Simulation summary

tetragonal CaPtZnAl2 (I4mm) / HSE06 hybrid DFT (remark: without LO-TO splitting) / highest optical phonon frequency at Γ 313 1/cm
wurtzite boron monophosphide (P6_3mc), uniaxial strain ∥ [11-20]: +1.6%, transverse dimensions constant / DFT (PBEsol) / ΔE vs. the undeformed cell 3.654 meV atom⁻¹ / σ_uniaxial (tensile > 0) 6.307 GPa
monoclinic niobium diarsenide (C2/m) / PET-OMat-S+D3(BJ) (machine-learned potential) / atomic volume 17.8 Å^3/atom [experimental value: volume = 18.01 Å³/atom (295 K, diffraction)]
trigonal Mg2Hg2SSe3 (P3m1) / HSE06 hybrid DFT (remark: without LO-TO splitting) / highest optical phonon frequency at Γ 347 1/cm
tetragonal LaRhAl4Si2 (P4/mmm) / HSE12s / atomic volume 18.0 Å^3/atom
cubic LaAlF6 (Fm-3m) / r2SCAN meta-GGA (remark: doubtful: two programs disagree under PBEsol) / calculated E_g 7.37 eV
ThOsH6 (R-3m), +1% biaxial strain in the (10-10) plane / r2SCAN+rVV10 / calculated direct gap E_g,dir 2.868 eV
cubic ScCuIn (F-43m) / HSE06 hybrid DFT / calculated E_g 0.00 eV
tetragonal Ba2Sr2Mg4SiGe3 (I4mm) / PET-OMat-S (machine-learned potential) / bulk modulus K 35 GPa
cubic Sr3CaS4 (Pm-3m) / DFT (PBEsol) / atomic volume 25.6 Å^3/atom
rhombohedral zinc silicon nitride (R3m) / HSE06+D3(BJ) / calculated direct gap E_g,dir 2.095 eV
orthorhombic Al2InGaPSb3 (Amm2) / SCAN+rVV10 / ΔH_f -0.16 eV per atom
hexagonal ScTiN (P-6m2) / PET-OMAD-S (machine-learned potential) / bulk modulus K 119 GPa
cubic Rb2NaInCl6 (Fm-3m) / r2SCAN meta-GGA / median energy of optical transitions 10.19 eV
rhombohedral Zr2InN (R3m) / LAK (remark: doubtful: it includes the strain energy of another functional's geometry) / ΔH_f -1.11 eV per atom
MgCd2Te3 (Cmc21) / TM / calculated direct gap E_g,dir 1.637 eV
rhombohedral chromium diboride (R-3m) / MACE-MPA-0 (machine-learned potential) / atomic volume 7.8 Å^3/atom [experimental value: CrB2 (P6/mmm): volume = 7.82 Å³/atom (diffraction)]
cubic HfMnRuRh (F-43m) / PBEsol+DMFT / maximum dynamically screened moment of a d shell in the paramagnetic state 3.875 μ_B / maximum instantaneous local moment of a d shell 3.991 μ_B
monoclinic CsKIn2O2 (Cm) / DFT (PBEsol) / bulk modulus K 23 GPa
orthorhombic Cs2NaLiTeSe (I2_12_12_1) / PBEsol+D3(BJ) / electron effective mass m* 0.62 m_e
Mg2Pb3S5 (R-3m) / r2SCAN+rVV10 / atomic volume 22.6 Å^3/atom
tetragonal PbSn4SeTe4 (I4mm), +2% isotropic strain within the (100) plane / HSE06 hybrid DFT / calculated E_g 0.30 eV
Sc4CSe3 (Cmmm) / r2SCAN meta-GGA / a-axis lattice constant 7.583 Å / b-axis length 10.62 Å / unit cell dimension c 3.666 Å / density ρ 4.822 g/cm^3 / average nearest-neighbor distance ⟨d_NN⟩ 2.493 Å
rhombohedral ScIn3Se6 (R3m) / PET-OMat-S+D3(BJ) (machine-learned potential) / minimum optical phonon frequency ω_min at the Γ point (imaginary modes negative) -59.68 1/cm
Pb2BO3Br (P321) / r2SCAN meta-GGA / atomic volume 20.9 Å^3/atom
Al2BP2As (I-4m2), -0.8% biaxial strain in the (001) plane / DFT-LDA / atomic volume 17.4 Å^3/atom
MgHfAu2Si2 (P-6m2) / r2SCAN meta-GGA / electronic density of states near the Fermi level (within about 0.2 eV) 0.213 states/eV per atom
rhombohedral ScAlN2 (R3m), +3% isotropic strain within the (0001) plane / BEEF-vdW / minimum optical phonon frequency ω_min at the Γ point (imaginary modes negative) 184.5 1/cm
Fe (Fm-3m), at 7.5 GPa / DFT-LDA (remark: doubtful) / c44 295.7 GPa / ν_VRH 0.265 / longitudinal wave speed c_L in a polycrystal 8.187 km s⁻¹ / polycrystalline transverse sound velocity 4.630 km s⁻¹ / θ_D from the mean sound velocity 725.6 K [experimental value: Fe (Im-3m) at ambient pressure: longitudinal speed of sound = 5960 m/s (298 K, Armco iron), transverse speed of sound = 3224 m/s (293 K, soft iron), Debye temperature = 457 K (calorimetric, from low-temperature heat capacity); Fe (phase not stated) at ambient pressure: Poisson's ratio = 0.284 (120 K)]
Au2In2Sb (P-3m1), -4.5% uniaxial strain along [11-20] / r2SCAN meta-GGA / electronic density of states near the Fermi level (within about 0.2 eV) 0.372 states/eV per atom
trigonal GaAl5PAs5 (P3m1), +2.4% biaxial (0001) strain at constant perpendicular cell length / r2SCAN meta-GGA / ΔE vs. the undeformed cell 14.97 meV atom⁻¹ / mean in-plane normal stress in the tension-positive convention 4.222 GPa
CdZn3Se2Te2 (Pm), -3.6% biaxial strain in the (010) plane / Stillinger-Weber (force field) / minimum optical phonon frequency ω_min at the Γ point (imaginary modes negative) 70.58 1/cm